formula & symmetry & method & remark & result & expt. \\
\hline
zinc-blende indium phosphide & - & strained cells' stresses (r²SCAN+rVV10) & - & longitudinal (P-wave) modulus fed into AMSET 116 GPa & - \\
GdS2 & P21/c & mBJ & - & calculated minimum direct gap minus fundamental gap with the modified Becke–Johnson potential 0.06 eV & - \\
Ce3Sn & Pm-3m & r2SCAN meta-GGA & - & atomic volume 28.9 Å³ per atom & volume = 29.90 Å³/atom (diffraction) \\
tetragonal La4BiTe7(001) & P-4m2 & r²SCAN+rVV10 & - & γ_surf 0.52 J/m² & - \\
V2GaC & P63/mmc & r2SCAN meta-GGA & - & atomic volume 11.8 Å³ per atom & - \\
trigonal LiYCu2Ge2 & P-3m1 & r2SCAN meta-GGA & - & atomic volume 16.2 Å³ per atom & - \\
chalcopyrite magnesium silicon arsenide & - & full matrix elements in PBEsol, on HSE06's bands & - & mobility of electrons from a full-matrix-element calculation 530 cm²/(V s) & - \\
rhombohedral BiIn4Te3 & R-3m & r²SCAN+rVV10 & - & bulk elastic modulus 49 GPa & - \\
orthorhombic zinc silicon nitride & - & r2SCAN meta-GGA & - & electronic contribution to the dielectric constant 4.79; lowest optic-mode frequency ω_opt,min 145 cm-1; highest zone-centre vibrational frequency including the LO shift 1022 cm-1; dielectric factor 1/ε∞ − 1/ε0 in the Fröhlich coupling 0.1017 & - \\
rhombohedral ZnGaPS & R3m & r2SCAN meta-GGA & - & shear modulus μ 47 GPa; Young's modulus of elasticity 118 GPa & - \\
tetragonal HoFe2B2 & I4/mmm & r2SCAN meta-GGA & 4f moments left out; the magnetic order is undecided & maximum on-site magnetic moment 1.78 Bohr magnetons; net magnetization 0.63 T; abs(P(EF)) 23 %; magnetic energy difference ΔE = E_other − EFM (lowest-energy other order) 5 meV per magnetic atom & - \\
rhombohedral La3YO6 & R-3 & PBE0 & - & calculated smallest valence-to-conduction band separation at the same k-point 6.11 eV; calculated energy gap including spin-orbit interaction 6.09 eV; density 5.75 g/cm^3; energy relative to competing phases 2 meV per atom & - \\